Compound	Space group	Case	Theory	Remark	Result	observed
α-KHF2	-	Rb substituting for K, 1 in 8	HSE06@PBE	-	theoretical widest gap near the Fermi level 9.413 eV; theoretical gap between filled and empty levels 9.413 eV	-
ordered Rb₀.₅K₀.₅AsF₆	P1̄	-	PBE0@PBE	-	theoretical widest gap near the Fermi level 8.611 eV; theoretical gap between filled and empty levels 8.611 eV	-
ordered GeTe₀.₇₅Se₀.₂₅	-	free-standing 2D crystal	DFT-PBEsol	-	theoretical widest gap near the Fermi level 0.854 eV; theoretical gap between filled and empty levels 0.854 eV	-
ordered In₀.₄Al₀.₆P	Cm	-	DFT-PBEsol	-	theoretical widest gap near the Fermi level 1.459 eV; theoretical gap between filled and empty levels 1.459 eV	-
MgNiO2	R-3m	-	PBE0	-	theoretical widest gap near the Fermi level 5.336 eV; theoretical gap between filled and empty levels 5.336 eV; largest spin moment on one atom 1.705 μB	-
Ga₇Te₁₀	R32	-	HSE06@PBE	doubtful: the step to a band edge, which was taken from another method's bands, may not hold here	theoretical widest gap near the Fermi level 1.597 eV; theoretical gap between filled and empty levels 1.597 eV	-
Ga3AlN4	P3m1	neutral N vacancy (site 2 of 4), under +3% of biaxial strain in the (0001) plane, 32-atom cell	hybrid DFT (HSE06)	-	theoretical widest gap near the Fermi level 1.914 eV; theoretical gap between filled and empty levels 0.000 eV	Ga3AlN4 (alloy, P63mc): band gap 3.95 eV (film, 106 nm, 300 K, spectroscopic ellipsometry)
ordered In₀.₅Al₀.₅N	R3̄m	neutral O in an interstitial position (Oᵢ), 28-atom supercell, -0.5% in-plane biaxial strain, (0001)-oriented in the ordered crystal's frame	HSE06@PBE	-	theoretical widest gap near the Fermi level 2.975 eV; theoretical gap between filled and empty levels 2.975 eV	In0.5Al0.5N (alloy, wurtzite, P63mc): optical gap 2.56 eV (film, sputtered on sapphire, degenerate n-type 10^20-10^21 cm-3, Burstein-Moss shifted)
Y4Sc2In2SN7	Imm2	far pair	DFT (LDA)	doubtful	theoretical widest gap near the Fermi level 0.230 eV	-
Au₃TaS₂Te₂	Cmm2	Nb substitutional on Ta (Nb(Ta)), ε_biaxial = -0.8%, strain plane (010) in the ordered-cell basis, doping level 1/4	PBE0	-	theoretical widest gap near the Fermi level 2.419 eV; theoretical gap between filled and empty levels 2.419 eV	-
lanthanum yttrium oxide (LaYO₃)	C2/m	neutral antisite Y on the La sublattice (Y(La)), 30 atoms per supercell	HSE06@PBE	-	theoretical widest gap near the Fermi level 5.628 eV; theoretical gap between filled and empty levels 5.628 eV	-
ordered Ge₀.₇₅Si₀.₂₅	P4̄m2	P substitutional on Si (P(Si)), 1 of 8 replaced	GFN1-xTB (tight binding)	-	theoretical widest gap near the Fermi level 0.317 eV; theoretical gap between filled and empty levels 0.000 eV	-
GaAlO₃	Cm	neutral missing Al atom (v(Al)) (6-fold site), 30 atoms per supercell	WC	-	theoretical widest gap near the Fermi level 2.765 eV; theoretical gap between filled and empty levels 0.050 eV	GaAlO3 (alloy, R-3c): band gap 6.45 eV (film, XPS energy-loss onset)
CsMo₃Se₃	P6₃/m	Te substitutional on Se (Te(Se)), 1 of 12 replaced	hybrid DFT (HSE06)	-	theoretical widest gap near the Fermi level 0.304 eV; theoretical gap between filled and empty levels 0.304 eV	-
MgZn5O6	Cm	-	HSEsol	-	theoretical widest gap near the Fermi level 2.663 eV; theoretical gap between filled and empty levels 2.663 eV	-
Na2GaAlO4	Pc	neutral O vacancy (site 4 of 4), 32-atom cell	HSE06@PBE	-	theoretical widest gap near the Fermi level 4.136 eV; theoretical gap between filled and empty levels 4.136 eV	-